Calculated properties

Compound	Symmetry	System	Method	Remark	Result	lab value
Al3 N1 P2	P3m1, #156	-	B3PW91	-	theoretical smallest valence-to-conduction band gap at the same k-point 1.344 eV	-
KTaAs2	I-42d	+0.8% biaxial strain in the (001) plane	GW (G0W0@HSE06)	-	theoretical smallest valence-to-conduction band gap at the same k-point 1.282 eV	-
Rb2SnBr6	I4/m	-	TASK	-	theoretical smallest valence-to-conduction band gap at the same k-point 2.470 eV	-
delafossite AgInO2	R-3m, #166	+1.2% uniaxial strain parallel to [1-100]	HSE06	-	theoretical smallest valence-to-conduction band gap at the same k-point 2.517 eV; elastic strain energy 0.951 meV/atom; tension-positive uniaxial stress 1.713 GPa	unstrained AgInO2 (3-layer polytype, R-3m): smallest direct gap 3.0 eV (powder, diffuse reflectance)
Bi1 S1 Te1 Tl1	R3m, #160	at the lattice parameters of KBiSTe	LMBJ	-	theoretical smallest valence-to-conduction band gap at the same k-point 1.040 eV	-
Be1 Cu2 Sn1 Te4	I-4, #82	-0.8% uniaxial strain parallel to [100]	HISS	-	theoretical smallest valence-to-conduction band gap at the same k-point 1.485 eV; elastic strain energy 0.277 meV/atom; tension-positive uniaxial stress -0.409 GPa	-
Cl1 H1 In1	I4/mmm, #139	pressurized to 2 GPa	LDA	-	theoretical smallest valence-to-conduction band gap at the same k-point 2.389 eV	-
HgHfCl6	R-3	-	HSE06	-	theoretical smallest valence-to-conduction band gap at the same k-point 3.373 eV	-
Nb1 Rb1 Se3	Cmc21, #36	+2% biaxial strain parallel to (001)	SCAN	-	theoretical smallest valence-to-conduction band gap at the same k-point 0.191 eV	-
Se1 Zn1	-	-1.5% uniaxial strain parallel to [001]	r²SCAN	-	theoretical smallest valence-to-conduction band gap at the same k-point 1.833 eV	unstrained Se1 Zn1 (F-43m): band gap 2.6 eV (0 K)
F1 I1 K1	I4/mmm, #139	-	LDA	-	theoretical smallest valence-to-conduction band gap at the same k-point 1.220 eV	-
CoAg3C6N6	P-31m	-	HSE06	-	theoretical smallest valence-to-conduction band gap at the same k-point 4.981 eV	-
K1 Rb3 S2	P-4m2, #115	-	HSE06	-	theoretical smallest valence-to-conduction band gap at the same k-point 2.999 eV; directionally averaged hole effective mass (harmonic mean) 2.662 m_0	-
Mg1 O3 Sn1	R-3c, #167	-	mTASK	-	theoretical smallest valence-to-conduction band gap at the same k-point 4.120 eV	-
Br6 Cd1 Cs1 Y1	P312, #149	-	optB86b-vdW	doubtful: it relaxed to a cell whose proportions differ from the given one's by over 8%	theoretical smallest valence-to-conduction band gap at the same k-point 3.162 eV	-
PNO2F6	Cmmm	-	r2SCAN+D3(BJ)	-	theoretical smallest valence-to-conduction band gap at the same k-point 3.777 eV	-